r2SCAN+D4 gives monoclinic Lu₂(CN₂)Cl₄ (C2/m, monoclinic) a theoretical minimum vertical gap between the valence and conduction bands of 3.73 eV.

hybrid DFT (HSE06) predicts that tetragonal BeCrO₄ (I-4, tetragonal) has a theoretical minimum vertical gap between the valence and conduction bands of 4.00 eV.

hybrid DFT (HSE06) predicts that orthorhombic C₃N₄ (Cmcm, orthorhombic) has a theoretical minimum vertical gap between the valence and conduction bands of 2.59 eV.

hybrid DFT (HSE06) gives ilmenite FeTiO₃ (R-3, rhombohedral) a theoretical minimum vertical gap between the valence and conduction bands of 2.03 eV.

hybrid DFT (HSE06) predicts that rhombohedral Zn₂In(BO₃)Cl₂ (R32, rhombohedral) has a theoretical minimum vertical gap between the valence and conduction bands of 4.70 eV.

In the lab, NaCuZrSe3 (Pnma) shows an optical gap of 1.0 eV (at an unstated temperature, by diffuse reflectance, on a powder). hybrid DFT (HSE06) gives NaCuZrSe3 (Cmcm) a theoretical minimum vertical gap between the valence and conduction bands of 0.97 eV, a mass density of 5.15 g/cc and an energy above the lowest-energy combination of other phases of 13 meV/atom.

hybrid DFT (HSE06) gives monoclinic YTiO₃Br (C2/m, monoclinic) a theoretical minimum vertical gap between the valence and conduction bands of 4.35 eV.

hybrid DFT (HSE06) predicts that tetragonal PbPdF₄ (I4/mcm, tetragonal) has a theoretical minimum vertical gap between the valence and conduction bands of 3.39 eV.

r2SCAN+rVV10 predicts that CsW2S4 (P-1) (no spin) has a theoretical minimum vertical gap between the valence and conduction bands of 0.69 eV.

hybrid DFT (HSE06) gives KMoSbO6 (Ima2) a theoretical minimum vertical gap between the valence and conduction bands of 3.94 eV.

hybrid DFT (HSE06) gives cubic Ba₂NiZrO₆ (Fm-3m, cubic) a theoretical minimum vertical gap between the valence and conduction bands of 1.98 eV.

DFT (r2SCAN) predicts that CsCuF4 (I4/mcm) has a theoretical minimum vertical gap between the valence and conduction bands of 2.09 eV.

hybrid DFT (HSE06) predicts that orthorhombic PdS2 (Pbca) has a theoretical minimum vertical gap between the valence and conduction bands of 1.73 eV.

hybrid DFT (HSE06) predicts that orthorhombic TlAuZrTe₃ (Cmc2₁, orthorhombic) has a theoretical minimum vertical gap between the valence and conduction bands of 0.72 eV.

In the lab, CaLa2S4 (Th3P4 type, I-43d) shows a band gap of 2.7 eV (powder). hybrid DFT (HSE06) predicts that CaLa2S4 (I-42d) has a theoretical minimum vertical gap between the valence and conduction bands of 3.10 eV.

hybrid DFT (HSE06) predicts that Pb2ThSe4 (I-42d) has a theoretical minimum vertical gap between the valence and conduction bands of 2.06 eV and a theoretical band gap with SOC of 1.38 eV.

In experiments on MgMoO4 (C2/m), the band gap is 4.97 eV (single crystal, optical absorption edge). r2SCAN+rVV10 gives monoclinic MgMoO₄ (P2/c, monoclinic) a theoretical minimum vertical gap between the valence and conduction bands of 2.93 eV.

r2SCAN+rVV10 gives cubic K₂Pb₂O₃ (I2₁3, cubic) a theoretical minimum vertical gap between the valence and conduction bands of 1.97 eV.

hybrid DFT (HSE06) gives RbLiZnSe2 (P3m1) a theoretical minimum vertical gap between the valence and conduction bands of 2.12 eV.

DFT (r2SCAN) gives trigonal PbSO₄ (P3₂21, trigonal) a theoretical minimum vertical gap between the valence and conduction bands of 5.16 eV.

hybrid DFT (HSE06) gives tetragonal Cd₂OF₂ (P-4m2, tetragonal) a theoretical minimum vertical gap between the valence and conduction bands of 1.94 eV.

In experiments on Hg2Ta2O7 (Fd-3m), the band gap is 1.8 eV (n-type electrode). hybrid DFT (HSE06) predicts that orthorhombic Hg₂Ta₂O₇ (Imma, orthorhombic) has a theoretical minimum vertical gap between the valence and conduction bands of 2.01 eV and a theoretical band gap with SOC of 1.98 eV.

hybrid DFT (HSE06) gives Ba2YBiO6 (R-3) a theoretical minimum vertical gap between the valence and conduction bands of 3.80 eV.

hybrid DFT (HSE06) gives orthorhombic ZnGa₂O₄ (Pbam, orthorhombic) a theoretical minimum vertical gap between the valence and conduction bands of 3.44 eV.